Calculated properties

Q: What does LAK give for CdBiSbF$_8$ (space group Cm, no. 8) (remark: doubtful: it includes the strain energy of another functional's geometry)?
A: The E$_f$ is -2.7 eV atom⁻¹.

Task: estimate the N12-SX result for SrCa$_2$Bi$_2$ (space group P$\bar{3}$m1, no. 164).
Answer: theoretical energy band gap 1.3 eV

Task: estimate the optB86b-vdW result for Zr$_2$Co$_2$FeNi (space group C2/m, no. 12) (at the lattice parameters of Zr$_2$Co$_2$NiPd).
Answer: net magnetization 0.4 μB/atom

Q: What does HSE06 hybrid DFT give for GaIn$_3$As$_4$ (space group Pmn2$_1$, no. 31)?
A: The theoretical minimum direct band gap is 0.577 eV.
In experiments on In0.75Ga0.25As (alloy, F-43m), the band gap is 0.57 eV (12 K, band-to-band photoluminescence peak).

Q: What does vdW-DF3-opt1 give for Y$_3$N$_2$ (space group R$\bar{3}$m, no. 166)?
A: The E$_f$ is -1.6 eV atom⁻¹.

Task: estimate the EAM (force field) result for L12-ordered Au$_3$Cu (-2% (110) biaxial strain) (remark: without LO-TO splitting).
Answer: ω$_{max}$(Γ) 186 cm^-1

Task: estimate the r2SCAN meta-GGA result for BiSbIn$_2$O$_6$ (space group Pmn2$_1$, no. 31) (ε_[001] = -1%, uniaxial).
Answer: lowest optical phonon frequency at Γ (imaginary shown as negative) 75.68 cm^-1, average ε$_∞$ 5.529 and zero-frequency electronic refractive index (directional average) 2.351

Q: What does GFN1-xTB (tight binding) give for w-BAs (at a pressure of 4 GPa)?
A: The V/N is 13 Å³ per atom.
Measurements on BAs (F-43m) at ambient pressure find a volume of 13.63 Å³/atom (diffraction).